ScInN2 (R-3m), -3.6% biaxial strain in the (0001) plane, other dimensions held by PET-OMat-S (machine-learned potential) => strain energy Es 47.87 meV atom⁻¹, mean in-plane stress σ∥ (positive = tensile) -18.86 GPa
ordered In0.5Ga1.5NAs (Pm, No. 6), -0.5% uniaxial strain along [010] by MACE-MPA-0 (machine-learned potential) => strain energy Es 0.111 meV atom⁻¹, uniaxial tensile stress (negative in compression) -0.379 GPa
PbSiAs2 (R3m, No. 160), +1.5% biaxial strain in the (0001) plane by PBE+D3(BJ) => atomic volume 29.0 Å³/atom
stishovite (SiO2) (P42/mnm), at 9 GPa by PBE => static dielectric constant ε0 10.5 [experiment: SiO2 (amorphous, fused quartz) at ambient pressure: static permittivity = 3.9 (at 1 MHz)]
CeLaTa2Se2 (P4mm) by PBE => atomic volume 26.1 Å³/atom
LuTaO4 (lutetium tantalate) (P-4m2, No. 115) by PBE => atomic volume 11.5 Å³/atom [experiment: LuTaO4 (P2/c): volume = 11.92 Å³/atom (diffraction)]
CuSn3O4, 2D sheet by revPBE (remark: doubtful) => E_vac − EF 4.52 eV
fcc iridium (Fm-3m, No. 225) by SevenNet-l3i5 (machine-learned potential) => GH 122.7 GPa, Hill-averaged Young's modulus 329.9 GPa, stiffness matrix element C11 461.6 GPa, stiffness matrix element C12 300.5 GPa, stiffness matrix element C44 162.6 GPa, ν (Hill average) 0.345 [experiment: shear modulus = 214 GPa, Young's modulus = 530 GPa (fcc, 298 K, annealed), C11 = 580 GPa (single crystal, 300 K), C12 = 242 GPa (single crystal, 300 K), C44 = 270 GPa (0 K), Poisson's ratio = 0.26 (fcc, 293 K)]
PdTaNbS6, 2D sheet by rVV10 => E_vac − EF 5.59 eV
LaYTi2O6 (P4/mmm) by MACE-MPA-0 (machine-learned potential) => bulk modulus K 210 GPa
TiTaMo6 (P4/mmm, No. 123) by SevenNet-l3i5 (machine-learned potential) (remark: without LO-TO splitting) => highest-frequency Γ mode without LO–TO splitting 216 cm-1
Ti3VSi4 (Pmmm, No. 47) by PET-OMAD-S (machine-learned potential) => E_form -0.55 eV per atom
NiFe (Cm, No. 8), -2% biaxial strain in the (001) plane by PBE => longest Fe–neighbour distance in the first coordination sphere 2.588 Å, out-of-plane strain ε⊥ for the (001) orientation 2.314 %
NbW2MoS8 (P3m1) by LDA (remark: doubtful) => D(E) averaged from about 0.4 eV below to about 0.4 eV above EF 0.188 states/eV per atom
Y3Co2Si2 (Pbcm, No. 57) by PBE => atomic volume 18.9 Å³/atom
NaI (sodium iodide) (Fm-3m, No. 225), +2.4% biaxial strain in the (001) plane, other dimensions held by PBEsol => lowest Γ-point phonon frequency excluding acoustic modes (imaginary reported as negative) 95.22 cm-1, ⟨ε∞⟩ 3.400, zero-frequency electronic refractive index (directional average) 1.844, birefringence n∥ − n⊥ relative to the optic axis 0.000 [experiment: unstrained NaI (Fm-3m): refractive index = 1.7745 (at 589 nm, 298 K); unstrained NaI (rock-salt, Fm-3m): electronic permittivity = 2.91 (square of optical refractive index)]
GaP (gallium phosphide) (P-6m2, No. 187) by SCAN (remark: doubtful: it includes the strain energy of another functional's geometry) => energy difference ΔE with respect to the zincblende phase 618.5 meV atom⁻¹
ordered In0.5Ga0.25Al0.25Sb (I-4, No. 82) by PBE+D3 => computed Eg^dir 0.347 eV
ordered Sn0.5Si1.5GeC (Cm, No. 8) by PET-OMat-S (machine-learned potential) => E_form 0.30 eV per atom
InAlNSb (R3m) by PET-MAD-S 1.6 (machine-learned potential) => atomic volume 21.5 Å³/atom
BaCdF2Cl2 (R-3m) by PET-MAD-S 1.6+D3(BJ) (machine-learned potential) => E_form -2.45 eV per atom
TiSi2O6 (C2, No. 5), +1% biaxial strain in the (100) plane by r2SCAN => atomic volume 14.5 Å³/atom
FeSi-type RuGe by PBE0@PBE (remark: doubtful: the step to a band edge, which was taken from another method's bands, may not hold here) => computed Eg^dir 0.865 eV [experiment: band gap = 0.15 eV (B20 cubic, ceramic, electrical resistivity)]
ScBN2 (Pmm2, No. 25) by rev-vdW-DF2 => E_form -0.85 eV per atom